Calculated properties

Sc2Pt5Zn (Pbam), (100) surface, 11.1 Å film / r2SCAN meta-GGA / electronic density of states near the Fermi level (within about 0.2 eV) 0.311 states/eV per atom
rhombohedral Ta-Mo compound TaMo₆(112̄0) surface (R3̄), 5.9 Å thick / DFT (PBEsol) / surface energy 3.47 J/m2
cubic Ba-Sr-Hg-Sn compound BaSrHgSn (F4̄3m), neutral Hg on the Ba site, supercell of 32 atoms / r²SCANh (remark: doubtful) / calculated widest gap in the density of states around EF 0.398 eV / calculated energy of the lowest unoccupied state relative to the highest occupied state 0.398 eV
In3AlP2As2 (P3m1), Si substituting for As (next to 4 In), 1 in 8 / r2SCAN meta-GGA / ΔE_sub 1.64 eV
ZrTeS₄, neutral Te monovacancy in a sheet, supercell of 36 atoms / r2SCAN meta-GGA / geometric thickness (center to center of the outermost atoms) 3.253 Å / mean outward relaxation of the nearest neighbours around the defect 0.201 Å / maximum displacement of a host atom from its unrelaxed position 0.550 Å
PtTa2S4Se2 (C2/m) / DFT-LDA / electronic density of states near the Fermi level (within about 0.4 eV) 0.160 states/eV per atom
tetragonal palladium chromium oxide (PdCrO₄) (I4₁md), (110) face, 6.7 Å thick / r2SCAN meta-GGA / magnetization M 0.11 Bohr magnetons per atom
hexagonal zirconium tin silicide (Zr₅Sn₃Si) (P6₃/mcm), substitutional Al impurity at the Si site, 1 of 4 replaced / HSE06 hybrid DFT / electronic density of states near the Fermi level (within about 0.4 eV) 0.476 states/eV per atom
Tl2ZnSnSe4 (I-42m), Bi substituting for Zn, 1 in 4 / OFR2 (remark: doubtful: it includes the strain energy of another functional's geometry) / ΔE_sub 1.82 eV
hexagonal cesium magnesium iodide (CsMgI₃) (P6₃/mmc), substitutional Br impurity at the I site, 1 of 18 replaced / PET-OMat-S (machine-learned potential) / ΔE_sub -0.63 eV
rhombohedral tin germanide (SnGe₃) (R3m), neutral Sn monovacancy (site 2 of 2), supercell of 32 atoms / DFT (PBEsol) / electronic density of states near the Fermi level (within about 0.4 eV) 0.265 states/eV per atom
rhombohedral Ni-In compound NiIn₄ (R3̄m), substitutional Zn impurity at the In site (12-fold site), 1 of 28 replaced / r2SCAN meta-GGA / electronic density of states near the Fermi level (within about 0.4 eV) 0.427 states/eV per atom
rhombohedral sodium gadolinium sulfide (NaGdS₂) (R3̄m) / DFT (PBEsol) / largest atomic spin magnetic moment 6.775 μB
trigonal Hf-Ni-Cu-Al compound Hf₂NiCu₃Al₂(112̄0) surface (P3m1), 10.4 Å thick / r²SCAN+rVV10 (remark: doubtful: it includes the strain energy of another functional's geometry) / surface energy 2.35 J/m2
Sb4SeTe5 (Cm), neutral Se-on-Te antisite (site 3 of 5), 30-atom cell / M06 / calculated widest gap in the density of states around EF 1.195 eV / calculated energy of the lowest unoccupied state relative to the highest occupied state 1.195 eV
orthorhombic radium palladium oxide (Ra₂PdO₃) (Immm), (001) face, 6.7 Å thick / r²SCAN+SOC / E_vac − E_CBM 1.75 eV
triclinic barium strontium indium arsenide (Ba₂SrIn₂As₄) (P1̄), substitutional Ge impurity at the As site (3-fold site), 1 of 16 replaced / r2SCAN meta-GGA / a-axis lattice constant 4.396 Å / unit-cell edge length b 7.861 Å / cell length c 8.654 Å / average bond length at the dopant site (3 nearest neighbors) 2.723 Å / change in cell volume per atom -0.412 %
orthorhombic WMoGe₂Si₂ (Amm2) / PET-OMAD-S (machine-learned potential) / atomic volume 14.1 Å³ per atom
orthorhombic MgLaNO(100) surface (Pca2₁), 8.5 Å thick / AM05 / E_vac − E_CBM 1.35 eV
Ca4GeTe5 (I4) / PET-OMAD-S (machine-learned potential) / ΔEf -1.32 eV per atom
TiMoAl4 (I-4m2) / r2SCAN meta-GGA / a-axis lattice constant 3.899 Å / cell length c 24.12 Å
Ta₃AlC₂ MAX phase, substitutional Ge impurity at the C site, 1 of 16 replaced / r2SCAN meta-GGA / a-axis lattice constant 3.115 Å / cell length c 19.29 Å / average bond length at the dopant site (6 nearest neighbors) 2.401 Å / change in cell volume per atom 2.319 %
TiPtCuAl (F-43m), (110) surface, 4.3 Å film / r2SCAN meta-GGA / mean distance to the closest neighbouring atom 2.525 Å / distance between the top and bottom atomic planes of the slab 2.237 Å / smallest interatomic separation 2.516 Å
rhombohedral Bi₂Se₂Te (R3m) / HISS / calculated E_gap 0.97 eV [measured: Bi2Se2Te (alloy, R-3m): band gap 0.25 eV (ARPES at 10-80 K)]